Computed values

A vanadium atom occupying a tin lattice site in SnSe2O6 (space group Pa-3, cubic) (1 in 4) was studied in PBE, where its cell parameter a equals 8.313 Å, its average of the 6 shortest interatomic distances from the doping site equals 1.940 Å and its relative change in mean atomic volume equals -2.534 %.
GaAlO3 (space group R3c, rhombohedral) was studied in PBEsol, where its cell parameter a equals 4.893 Å, its lattice parameter c equals 13.21 Å, its crystal density equals 5.264 g cm⁻³, its mean nearest-neighbour (NN) spacing equals 1.886 Å and its shortest interatomic distance equals 1.878 Å.
MgCd2S2Se (space group P3m1, trigonal) was studied in PBE, where its cell parameter a equals 4.211 Å, its lattice parameter c equals 10.28 Å, its crystal density equals 4.128 g cm⁻³, its mean nearest-neighbour (NN) spacing equals 2.534 Å and its shortest interatomic distance equals 2.459 Å.
Within PBEsol, K3AuO (space group Pm-3m) is found to have a cell parameter a of 5.178 Å, a crystal density of 3.950 g cm⁻³, a mean nearest-neighbour (NN) spacing of 2.803 Å and an average distance d_avg from K to the 2 nearest atoms of 2.589 Å. In the lab, it shows a = 5.24 Å (X-ray diffraction).
The point defect P_S (site 3 of 4) in 8H-ZnS (12.5% P) was studied in r²SCAN, where its cell parameter a equals 3.786 Å, its lattice parameter c equals 25.22 Å, its average of the 4 shortest interatomic distances from the doping site equals 2.375 Å and its relative change in mean atomic volume equals 0.063 %.
The point defect Au_Ru in HfRu (space group Cmmm, orthorhombic) (under -2% of biaxial strain in the (110) plane, 1 in 16) was studied in PBEsol, where its cell parameter a equals 4.448 Å, its b equals 4.650 Å, its lattice parameter c equals 3.145 Å, its average of the 14 shortest interatomic distances from the doping site equals 2.975 Å and its relative change in mean atomic volume equals 0.736 %.
Within PBE, WO3 (space group P4/nmm) is found to have a cell parameter a of 5.366 Å and a lattice parameter c of 3.985 Å. As measured, WO3 (P4/nmm) has a = 5.25, c = 3.915 Å (tetragonal, above 700 °C).
Within PBEsol, the point defect Pd_Ag (12-fold site) in Ag3Au2InSn2 (space group Pm, monoclinic) (8.33% Pd) is found to have a cell parameter a of 5.640 Å, a b of 4.181 Å, a lattice parameter c of 6.789 Å, an average of the 12 shortest interatomic distances from the doping site of 2.957 Å and a relative change in mean atomic volume of -1.030 %.